Q: What does DFT-HSE06 give for YCr2CoC [#123] (remark: doubtful: it relaxed to a cell whose proportions differ from the given one's by over 8%)?
A: The volume per atom is 15 Å³/atom.

Q: What does PET-OMat-S (machine-learned potential) give for the (11-20) surface of TiCo2Al2 [R3m] (5.5 Å film) (remark: doubtful: the cells may differ in a second way, such as a distortion that only some of them made, so their differences needn't come from the stated change)?
A: The specific surface energy is 1.5 J/m^2.

Experimentally, Bi2S3O12 (phase not stated) has a formation enthalpy of -1.549 eV/atom (298 K).
Task: estimate the SevenNet-0 (machine-learned potential) result for Bi2S3O12 [#15].
Answer: ΔH_f -1.4 eV atom⁻¹

Experimentally, Ni3Fe (Pm-3m) has a volume of 11.14 Å³/atom (diffraction).
Q: What does EAM (force field) give for Ni3Fe [#129]?
A: The volume per atom is 11 Å³/atom.

Task: estimate the DFT-PBEsol result for the (10-10) surface of LaIrSn [#189] (19.3 Å film).
Answer: work function 2.9 eV

Q: What does HSE12s give for the (10-10) surface of Al5Si [#189] (12.7 Å film)?
A: The work function is 4.2 eV.

Task: estimate the HSEsol+SOC result for YSc2GaO [Cmcm].
Answer: calculated band gap 0.0 eV

Task: estimate the DFT-PBEsol result for the point defect Ga_{Sn} in ordered Sr0.5Ca0.5Ni2Sn [#187] (1 in 8).
Answer: energy of substitution 0.1 eV

Q: What does DFT (LDA) give for the (010) surface of Sc3PTe [P21/m] (3.9 Å film)?
A: The electronic DOS in a window of about ±0.2 eV centered on the Fermi energy is 1.019 states/eV per atom.

Task: estimate the rMS-RPBEl result for Sr3V2O8 [C2] (remark: doubtful: it includes the strain energy of another functional's geometry).
Answer: ΔH_f -2.7 eV atom⁻¹

Task: estimate the DFT (LDA) result for a sheet of HfZrTi2Se8.
Answer: work function 5.6 eV

Task: estimate the DFT-r2SCAN result for LuScMn2Fe2C4 [#5].
Answer: density ρ 7.624 g/cm3, average distance from each atom to its closest neighbor 1.981 angstrom, a 6.076 angstrom, cell length b 8.663 angstrom, c-axis length 5.047 angstrom and cell angle beta (conventional cell) 126.6 deg

Q: What does vdW-DF2 give for the point defect Ti_{Sc} in ScRh3C [#221] (1 in 8) (remark: doubtful: it includes the strain energy of another functional's geometry)?
A: The energy of substitution is 1.5 eV.

Task: estimate the DFT-r2SCAN result for the (11-20) surface of ordered Hf0.25Ti0.75As0.5P0.5 [#156] (7.1 Å film).
Answer: calculated band gap 0.0 eV

Q: What does DFT-r2SCAN give for the point defect Hg_{Ag} in AgSnBi [#216] (1 in 8)?
A: The a is 6.943 angstrom, the mean dopant–neighbour distance over the 8 closest atoms is 3.081 angstrom and the ΔV_atom/V_atom is 1.687 %.

Q: What does SCAN give for the point defect Cd_{Sb} (site 3 of 3) in BiSb3Se6 [#8] (1 in 9)?
A: The calculated largest eigenvalue gap in the neighborhood of the Fermi level is 0.236 eV and the calculated energy gap between occupied and unoccupied states is 0.000 eV.